Computed values

[GGA-PBE] NbSn₃S₈, 2D slab, +0.5% equibiaxial in-plane strain: WF = 5.9 eV
[GGA-PBE] V2SiN2S2 in P-6m2, -0.8% biaxial strain in the (0001) plane (remark: without LO-TO splitting): highest optical phonon frequency at Γ = 920 1/cm
[r²SCAN] Mn₃PtO in P4̄m2, #115: average volume per atom = 13 Å^3/atom
[vdW-DF-C09] Ti₇C₃N₄ in R3m, #160: density of states N(E) averaged over approximately E_F ± 0.4 eV = 0.318 states/eV per atom
[GGA-PBEsol] ordered CoGe₀.₅Si₀.₅ in P2₁, #4, uniaxial strain ∥ [100]: -1%: distance from Co to its farthest first-shell neighbor = 2.790 Å, mean lateral strain ε_lat = 0.312 %
[HSE06+D3(BJ)] BiTeCl, 2D slab, -1.6% uniaxial strain along the shortest lattice vector: calculated minimum direct band gap = 2.472 eV
[SevenNet-l3i5 (machine-learned potential)] WMoN2 in Pmm2, +1.5% uniaxial strain along [010] (remark: without LO-TO splitting): highest optical phonon frequency at Γ = 523 1/cm
[GGA-PBEsol] Co₃SeSi₂S in R3m, #160: E_f = -0.3 eV/atom
[revPBE+D3(BJ)] Ag5In3Bi4 in Pmm2, on the lattice of Ag5In3Sb4: density of states N(E) averaged over approximately E_F ± 0.4 eV = 0.372 states/eV per atom
[GGA-PBE] Sr2NiTeO6 in I4/m, -1% uniaxial strain along [001] (remark: not the ground state): net magnetic moment μ = 0.2 μB per atom
[DFT-LDA] Cd₂PI in P3m1, #156: average volume per atom = 30 Å^3/atom
[r²SCAN] Sn₂Pb₄C₃Ge₃ in P3m1, #156: E_f = 0.8 eV/atom
[GGA-PBEsol] rock-salt TiC in Fm-3m, at 2.5 GPa: average volume per atom = 10 Å^3/atom; vs experiment: TiC (Fm-3m) at ambient pressure: volume = 10.13 Å³/atom (diffraction)
[GGA-PBE] CaMg₃O₈ in R3̄, #148: hole conductivity effective mass (directional harmonic mean) = 1.916 m_e
[r²SCAN] ordered CdS₀.₅Se₀.₅ in I2₁2₁2₁, #24, -1% (001) biaxial strain: electron effective mass = 0.12 m_e
[LAK] Sr₂ScNbO₆ in I4/m, #87, uniaxial strain ∥ [100]: -1.5%: energy relative to the unstrained structure = 2.179 meV atom⁻¹, uniaxial stress σ (positive in tension) = -3.253 GPa
[GGA-PBE] SrTiO₃ in Amm2, #38: calculated minimum direct band gap = 2.318 eV; vs experiment: SrTiO3 (cubic perovskite, Pm-3m): smallest direct gap = 3.75 eV (Γ-Γ)
[GGA-PBE] In₄NPAs₂ in Pm, #6, Pm ordered phase, 62% dissimilar pairs: average volume per atom = 25 Å^3/atom
[PET-MAD-S 1.6 (machine-learned potential)] ordered SnSe₀.₂₅S₀.₇₅ in Pm3̄m, #221: average volume per atom = 25 Å^3/atom
[PET-OMat-S+D3(BJ) (machine-learned potential)] Cs₃La₃Si₂Br₄ in Cc, #9: E_f = -1.2 eV/atom
[HSE] Sn₂GeSiO₈ in P1, #1: calculated bandgap energy = 3.5 eV
[optB88-vdW] ZrBr3 in P63/mcm, +2.4% biaxial strain in the (11-20) plane: energy relative to the unstrained structure = 6.011 meV atom⁻¹, average in-plane normal stress (+ tensile, − compressive) = 1.174 GPa
[GW (G0W0@PBE)] cubic CsPbBr₃: calculated bandgap energy = 2.4 eV
[MACE-MPA-0 (machine-learned potential)] Co₆ZrSiGe₅ in P6mm, #183, under 2.5 GPa: average volume per atom = 13 Å^3/atom
[PET-OMAD-S (machine-learned potential)] TaP in I4₁md, #109, uniaxial strain ∥ [100]: -0.8% (remark: without LO-TO splitting): highest optical phonon frequency at Γ = 395 1/cm; vs experiment: unstrained TaP (non-centrosymmetric body-centred tetragonal (NbAs type), I41md): highest zone-centre phonon = 410.9 cm⁻¹ (single crystal, 300 K, polarized micro-Raman)
[PET-MAD-S 1.6+D3(BJ) (machine-learned potential)] KHgSb in P63/mmc: bulk modulus B = 26 GPa
[GGA-PBEsol] ordered Si₀.₅Ge₀.₃₇₅Sn₀.₁₂₅ in Pm, #6, -2% (001) biaxial strain: distance from Sn to its farthest first-shell neighbor = 2.589 Å, relative change in the (001) interplanar spacing = 1.177 %
[GFN1-xTB (tight binding)] ordered GaP₀.₂₅As₀.₇₅ in Cm, #8 (remark: without LO-TO splitting): highest optical phonon frequency at Γ = 295 1/cm
[PBE+D3(BJ)] SnSi₅C₆ in P3m1, #156 (remark: doubtful: it includes the strain energy of another functional's geometry): E_f = 0.0 eV/atom
[GGA-PBEsol] MnNiF₄ in Cmmm, #65, +1.5% (100) biaxial strain: net magnetic moment μ = 0.5 μB per atom
[r²SCAN] MgCdAl₄O₈ in F4̄3m, #216: calculated bandgap energy = 4.3 eV
[PET-OMat-S (machine-learned potential)] Li₂TaNbO₆ in R3, #146, uniaxial strain ∥ [0001]: -1%: average volume per atom = 11 Å^3/atom